DFT results

[HSE06] LaPtGe2Al in I4mm: formation energy per atom = -0.9 eV atom⁻¹
[PBEsol] ZrTaTi2Si4 in Pm: lowest q = 0 optical phonon frequency ν_opt (minus sign if imaginary) = 127.0 cm-1, electron-phonon coupling constant λ = 0.367, electronic mean free path at T = 300 K = 6.062 nm
[MACE-MPA-0 (machine-learned potential)] BaNi3O4 in Cmmm (remark: doubtful: it relaxed to a cell whose proportions differ from the given one's by over 8%): compression modulus = 68 GPa
[r2SCAN] FeB-type HfSi: atomic volume = 17 Å³ per atom [measured: volume = 16.97 Å³/atom (diffraction)]
[HSE06] GeSi2C2Sn in I-4m2: compression modulus = 135 GPa
[HSE06+BSE] ordered Hf0.5Ti0.5O2 in I41md, uniaxial [001] strain of +3.6%: binding energy of the lowest Q = 0 exciton = 0.535 eV, photon energy of the first optically allowed exciton resonance = 3.484 eV, n(589 nm) with excitonic effects = 2.411 [measured: Hf0.5Ti0.5O2 (orthorhombic, Pbcn): refractive index = 2.2 (film, at 550 nm, annealed, XPS Hf:Ti 0.38:0.62)]
[r2SCAN] BaSrCdAs2 in Cmc21: theoretical direct band gap = 0.968 eV
[HSE06+BSE] SnCl4 in P-43m: binding energy of the lowest Q = 0 exciton = 2.302 eV, photon energy of the first optically allowed exciton resonance = 2.956 eV
[PET-OMAD-S (machine-learned potential)] SnPbScI7 in Cm (remark: without LO-TO splitting): highest-frequency Γ mode without LO–TO splitting = 224 cm-1
[PBEsol] HfZr2Rh6Ga3 in Immm, under 7.5 GPa (remark: without LO-TO splitting): highest-frequency Γ mode without LO–TO splitting = 240 cm-1
[r2SCAN] Cu7Si in Fm-3m, -0.5% uniaxial strain along [110]: DOS within ~0.2 eV of EF = 0.254 states/eV per atom, strain energy per atom = 0.164 meV per atom, uniaxial tensile stress (negative in compression) = -0.912 GPa
[rVV10] ordered MoS0.25Te1.75 in P3m1, uniaxial [0001] strain of -2%: atomic volume = 25 Å³ per atom